Computed values

Formula	Space group	System	Functional	Remark	Result	measured
Y3HfN4	Cmmm	-	DFT-r2SCAN	-	density of states within about 0.2 eV of the Fermi level 0.136 states/eV per atom	-
Mg4Zn4S5Se3	P3m1	-	SCAN+rVV10	-	hole mass (harmonic mean over directions) 0.492 m_e	-
Si1 Zn2	Fm-3m, cubic	-	DFT-r2SCAN	-	energy of formation 0.1 eV/atom	-
ordered Cd0.75Zn0.25O	P-43m, cubic	biaxial ε∥ = -0.5%, (110) plane	r2SCAN+D3(BJ)-ATM	-	volume 15 Å³/atom	-
half-Heusler TiPdGe	-	-	rSCAN	without LO-TO splitting	top optical phonon 250 cm-1	-
Bi2 O2 Te1	I4/mmm, tetragonal	-	DFT-PBEsol	-	density 9.650 g/cm³; mean distance to the nearest neighbour 2.548 Å; lattice constant a 3.967 Å; lattice constant c 12.63 Å; mean distance from the Te site to its 20 nearest neighbours 3.646 Å	a = 3.98, c = 12.7 Å (tetragonal layered)
H1 Nb2	C222, orthorhombic	-	DFT-PBEsol	-	phonon-limited resistivity at 300 K 13 μΩ cm	-
In1 Rh2 Sn3	Fmm2, orthorhombic	-	DFT-PBEsol	-	mean distance from In to its 15 nearest neighbours 3.211 Å	-
Mg2 P2 Sr1	P-3m1, trigonal	+1.6% strain applied along the [0001] axis	N12-SX	-	calculated smallest direct gap 2.964 eV; energy relative to the unstrained cell 1.736 meV/atom; uniaxial stress, positive in tension 1.583 GPa	-
TlGaSSe	R3m	-	rev-vdW-DF2	doubtful: it includes the strain energy of another functional's geometry	energy of formation -0.3 eV/atom	-
La2 Sc1	Cmcm, orthorhombic	-	HISS	doubtful: it relaxed to a cell whose proportions differ from the given one's by over 8%	volume 35 Å³/atom	-
Au1 C1 Cu1 Sc2	P4/mmm, tetragonal	at a pressure of 4 GPa	DFT (LDA)	-	density of states within about 0.2 eV of the Fermi level 0.560 states/eV per atom	-